1. trigonal Sn₃Ge₈Pb in P3m1: optPBE-vdW (remark: without LO-TO splitting) highest zone-center phonon 241 cm⁻¹
2. AlB2As3 in I-4m2, at 10 GPa: PET-OMat-S (machine-learned potential) volume 15.5 Å³ per atom
3. R-Nb₂O₅: M06-HF computed smallest direct gap 11.62 eV; vs experimental value: Nb2O5 (orthorhombic, Pbam): band gap = 3.5 eV
4. orthorhombic WO₃ in Pbcn, under an applied pressure of 12 GPa: r²SCAN volume 11.7 Å³ per atom; vs experimental value: WO3 (P21/c) at ambient pressure: volume = 13.24 Å³/atom (diffraction)
5. Ga3AlPAs3 in R3m, at 4 GPa: GGA-PBEsol (remark: without LO-TO splitting) highest zone-center phonon 397 cm⁻¹
6. monoclinic BiTaO₅ in C2/c: PET-OMat-S (machine-learned potential) lowest optical phonon at the zone centre (negative if imaginary) 26.06 cm⁻¹
7. tetragonal SrGeN₂ in I-42d: AFQMC cohesive energy 4.558 eV/atom
8. Fe3Co4Ge in P4/mmm, at 2 GPa: HSE lowest optical phonon at the zone centre (negative if imaginary) 170.9 cm⁻¹